Computed values

LDA run on gadolinium-doped wurtzite AlN (8.33% of cation sites), (0001) film, +1% biaxial strain, one Al₄₄Gd₄N₄₈ SQS (remark: not checked against measurements) finished: a-axis lattice parameter = 3.183 Å, unit-cell dimension along the c axis = 4.961 Å
r2SCAN+rVV10 run on boron-doped wurtzite Ga₀.₇₅Sc₀.₂₅N (16.7% of cation sites), 0 GPa, Ga₂₈Sc₁₂B₈N₄₈ quasirandom supercell, single configuration (remark: not checked against measurements) finished: a-axis lattice parameter = 3.176 Å, unit-cell dimension along the c axis = 5.037 Å
r2SCAN run on wurtzite AlN with 16.7% Ca and 16.7% Ti on the cation sublattice, (0001) film, -1% biaxial strain, one Al₃₂Ca₈Ti₈N₄₈ SQS (remark: not checked against measurements) finished: a-axis lattice parameter = 3.222 Å, unit-cell dimension along the c axis = 5.156 Å
r2SCAN+rVV10 run on polar orthorhombic (Pca21) ZrO₂ with Ge on 6.25% of the cation sites, (001) film, -3% biaxial strain, one Zr₃₀Ge₂O₆₄ SQS (remark: not checked against measurements) finished: a-axis lattice parameter = 5.137 Å, cell length b = 4.891 Å, unit-cell dimension along the c axis = 5.169 Å
PBEsol run on rock-salt MgO with 5 Be for Mg in 16 formula units, lowest arrangement found, stress-free, space group P1, pseudocubic axes a ≤ b ≤ c (remark: not checked against measurements; the rock-salt cell is probably only metastable) finished: cell length a = 4.151 Å, unit-cell dimension b = 4.153 Å, length of lattice vector c = 4.203 Å, volume per formula unit = 18.08 Å³, largest cell-angle deviation Δθ_max from 90° = 2.2 °
PBEsol run on γ-TiCu finished: a-axis length = 3.077 Å, length of lattice vector c = 5.8389 Å; vs measured: a = 3.12, c = 5.9 Å (γ, B11)
PBEsol run on TiNi2Cu (space group Pmmn), with the a axis shorter than b finished: a-axis length = 4.1719 Å, unit cell dimension b = 5.1103 Å, length of lattice vector c = 4.3721 Å; vs measured: a = 5.067, b = 4.216, c = 4.495 Å (on the paper's own axes)
PBEsol run on lanthanum-doped wurtzite GaN (8.33% of cation sites), (0001) film, +1% biaxial strain, one Ga₄₄La₄N₄₈ SQS (remark: not checked against measurements) finished: a-axis lattice parameter = 3.285 Å, unit-cell dimension along the c axis = 5.221 Å
HSE06 run on polar orthorhombic (Pca21) Hf₀.₅Zr₀.₅O₂ with N on 9.38% of the anion sites and compensating vacancies on 4.69% of the O sites, 0 GPa, Hf₁₆Zr₁₆O₅₅N₆ quasirandom supercell, single configuration (remark: not checked against measurements; the polar phase is strongly distorted; a more distorted form of the stress-free polar phase is lower) finished: a-axis lattice parameter = 5.220 Å, cell length b = 5.080 Å, unit-cell dimension along the c axis = 5.088 Å
LDA run on Y-doped polar orthorhombic HfO₂ (Pca2₁) with Y on 6.25% of cation sites and charge-compensating vacancies on 1.56% of O sites, (001) film, +1% biaxial strain, one Hf₃₀Y₂O₆₃ SQS (remark: not checked against measurements) finished: a-axis lattice parameter = 5.246 Å, cell length b = 5.042 Å, unit-cell dimension along the c axis = 4.993 Å
r2SCAN run on Ge-doped zinc-blende Al₀.₆₇Sc₀.₃₃N (18.8% of cation sites) with 6.25% compensating cation vacancies, 0 GPa, Al₂₀Sc₁₆Ge₉N₄₈ quasirandom supercell, single configuration (remark: not checked against measurements) finished: a-axis lattice parameter = 4.558 Å
r2SCAN+rVV10 run on scandium-doped wurtzite GaN (16.7% of cation sites), (0001) film, -3% biaxial strain, one Ga₄₀Sc₈N₄₈ SQS (remark: not checked against measurements) finished: a-axis lattice parameter = 3.138 Å, unit-cell dimension along the c axis = 5.309 Å
LDA run on wurtzite GaN with 12.5% Ca and 12.5% Si on the cation sublattice, 0 GPa, Ga₃₆Ca₆Si₆N₄₈ quasirandom supercell, single configuration (remark: not checked against measurements) finished: a-axis lattice parameter = 3.194 Å, unit-cell dimension along the c axis = 5.164 Å
PBEsol run on Y-doped polar orthorhombic Hf₀.₅Zr₀.₅O₂ (Pca2₁) with Y on 6.25% of cation sites and charge-compensating vacancies on 1.56% of O sites, (111) film, -3% biaxial strain, one Hf₁₅Zr₁₅Y₂O₆₃ SQS (remark: not checked against measurements) finished: a-axis lattice parameter = 5.179 Å, cell length b = 5.005 Å, unit-cell dimension along the c axis = 5.056 Å
r2SCAN+rVV10 run on layered hexagonal (held flat) Ga0.75Sc0.25N with compensating vacancies on 2.08% of the cation sites and compensating vacancies on 2.08% of the N sites, stress-free, one quasi-random Ga35Sc12N47 cell finished: a-axis lattice parameter = 3.415 Å, unit-cell dimension along the c axis = 4.580 Å
HSE06 run on wurtzite Al₀.₇₅Sc₀.₂₅N with 4.17% Zn on the cation sublattice and 4.17% O on the anion sublattice, 0 GPa, Al₃₄Sc₁₂Zn₂N₄₆O₂ quasirandom supercell, single configuration (remark: not checked against measurements) finished: a-axis lattice parameter = 3.223 Å, unit-cell dimension along the c axis = 5.016 Å